Computed values

* iron antimonate in #109: r²SCAN+U shear modulus G 103 GPa, E 265 GPa
* delta-manganese orthogermanate: r²SCAN+U+rVV10 formation enthalpy -2.00 eV per atom
* gamma-copper iodide in #216: DD-r²SCANH with spin-orbit coupling difference between the lowest direct and fundamental band gaps (E_dir − Eg) in DD-r2SCANH 0.00 eV
* ZnPdF₄ in #109: DFT-r2SCAN net spin moment 0.00 μB/atom
* UVO₅ in #28: r²SCAN+rVV10 maximum atomic magnetic moment μ_max 0.86 μ_B, net magnetization 0.00 T, ferromagnetic stabilization energy relative to the lowest competing magnetic order -11 meV per magnetic atom
* Ba2TiGe2O8 in P4bm: r²SCAN+rVV10 band strength A of the most intense infrared absorption 2084 km/mol per formula unit, volume-normalized sum of all IR mode intensities 43.57 km/mol per Å³, fraction of the total IR intensity in the strongest line 24 %, highest Γ-point phonon frequency without LO–TO splitting 902 cm-1
* TlCa2SbTe4 in Cmmm: DFT-r2SCAN bulk modulus B 38 GPa
* cubic copper chromite: DFT-PBE bulk modulus B 172 GPa [lab value: CuCr2O4 (I41/amd): bulk modulus 152 GPa (powder, 300 K, diamond-cell X-ray diffraction in helium)]
* SmLuO₃ in #62: DFT-PBE (remark: 4f moments left out) net spin moment 0.00 μB/atom
* AgInP₂Se₆ in #163, gap: G0W0, wavelength: 475, thickness: 500: r²SCAN+rVV10 with independent particles and G0W0's gap difference in optical absorption threshold between polarizations 0.48 eV, α at λ = 475 nm 6.98 per μm, theoretical maximum solar cell efficiency for a film 500 nm thick 14.8 %, high-frequency dielectric constant ε∞ in the independent-particle approximation 7.82
* BaNiO₂ in #152: r²SCAN+U net spin moment 0.50 μB/atom
* Li₂CuPO₄ in #121: r²SCANh formation enthalpy -2.16 eV per atom
* RbAgPO₄ in #13: DFT-r2SCAN average volume per atom 17.4 Å³ per atom
* LiScCrF₆ in #13: r²SCAN+rVV10 calculated Eg^dir 1.78 eV
* TlCr₃Se₅ in #12: DFT-r2SCAN net spin moment 1.00 μB/atom
* LaNi₂B₂ in #139, non-spin-polarized: DFT-r2SCAN shear modulus G 48 GPa, E 128 GPa
* delafossite AgTaN₂: DFT-HSE06 calculated energy band gap 1.77 eV
* TeSe₅ in #5: DFT-HSE06 calculated energy band gap 1.01 eV
* cubic perovskite SZO: DFT-r2SCAN r2SCAN electronic dielectric constant 4.20
* NiPd₂Au in #123: DFT-r2SCAN net spin moment 0.00 μB/atom
* GdZnTl in P63/mmc: DFT-r2SCAN net spin moment 2.50 μB/atom
* hcp MoH: DFT-r2SCAN bulk modulus B 275 GPa
* ordered WTe₁.₅Se₀.₅ in #160, compare: mixture: DFT (LDA) LDA equilibrium volume 23.26 Å³ per atom, energy of formation ΔEf (DFT-LDA) -0.208 eV per atom
* Rb2SbBrCl4 in Cm: DD-RSH-CAM with spin-orbit coupling calculated energy band gap 5.38 eV
* NbTeSe in P3m1: r²SCAN+D4 net spin moment 0.00 μB/atom
* NbSiBr₆Cl₂ in #12: DFT-HSE06 calculated Eg^dir 2.02 eV
* La₂NiCrO₆ in #2: r²SCAN+U net spin moment 0.40 μB/atom
* LaI3 in P63/m: DFT-HSE06 calculated energy band gap 3.29 eV [lab value: LaI3 (Cmcm): band gap 3.3 eV]
* LaCu2SbO6 in P-1: the learned potential PET-MAD, at its own relaxed structure and not DFT's equilibrium volume predicted by a machine-learned interatomic potential 13.52 Å³ per atom, formation energy ΔEf with structures relaxed and evaluated by a machine-learned interatomic potential -1.685 eV per atom, ML-potential decomposition energy (negative if stable, all structures relaxed with the same potential) 140 meV/atom
* Cr2V3Se6 in P-31m: DFT-r2SCAN (remark: the magnetic order is undecided) maximum atomic magnetic moment μ_max 2.95 μ_B, net magnetization 0.00 T
* Rb₃Fe₂O₃(PO₄) in #8: DFT-PBE maximum atomic magnetic moment μ_max 3.24 μ_B, net magnetization 0.00 T, ferromagnetic stabilization energy relative to the lowest competing magnetic order -614 meV per magnetic atom
* diphosphorus pentoxide in #199: DFT-PBE volumetric mass density 1.87 g/cc, formation energy with respect to competing phases 16 meV/atom, cohesive energy of the solid 5.14 eV per atom [lab value: P2O5 (amorphous): density 2390 kg/m³, or 2.39 g/cm³ (293 K); P4O10 (amorphous): cohesive energy 1626.8 kcal/mol, or 5.0389 eV per atom (atomization enthalpy at 298 K, thermochemical enthalpies)]